We ran r²SCAN0 on CaIn2SiO6 (Cc) and found that its calculated bandgap energy is 4.81 eV.
In the lab, TeO2 (P41212) shows a band gap of 3.58 eV (powder, 295 K, diffuse reflectance). We ran revTPSS on tellurium dioxide (No. 15) and found that its calculated bandgap energy is 2.68 eV.
When Hf6InBi (No. 200) is calculated with PBEsol, the calculated bandgap energy is 0.00 eV.
Experiment gives Bi2STe2 (R-3m) a band gap of 0.22 eV (polycrystal, from the Seebeck coefficient against temperature). We ran HSE06+D3(BJ) on Bi2STe2 (No. 10) and found that its calculated bandgap energy is 0.92 eV.
We ran HSEsol on Y2Pt5Si2 (No. 123) and found that its calculated bandgap energy is 0.00 eV.
We ran PBEsol on Cs2Cu2ZrTe4 (No. 5) (remark: doubtful: it relaxed to a cell whose proportions differ from the given one's by over 8%) and found that its calculated bandgap energy is 0.00 eV.
When L12 PtNi3 (No. 221) (shear strain of +3.6% between the [110] and [001] directions) is calculated with LDA, the calculated bandgap energy is 0.00 eV.
We ran HSE06+D3(BJ) on ScInTe3 (No. 36) and found that its calculated bandgap energy is 1.17 eV.
We ran r²SCAN+D3(BJ)-ATM on SrSb4O6Br2 (No. 139) (biaxial ε∥ = -0.75%, (001) plane) and found that its calculated bandgap energy is 0.41 eV.
In experiments on YVO4 (I41/amd), the band gap is 3.5 eV. When scheelite-type yttrium orthovanadate is calculated with HSE06, the calculated bandgap energy is 4.49 eV.
We ran LDA on Mo3Co4Ni5 (No. 123) (-0.75% uniaxial deformation along [110]) and found that its calculated bandgap energy is 0.00 eV.
We ran rVV10 on C10H6Br2AgI4N2 (P-1) (at 1 GPa) and found that its calculated bandgap energy is 0.00 eV.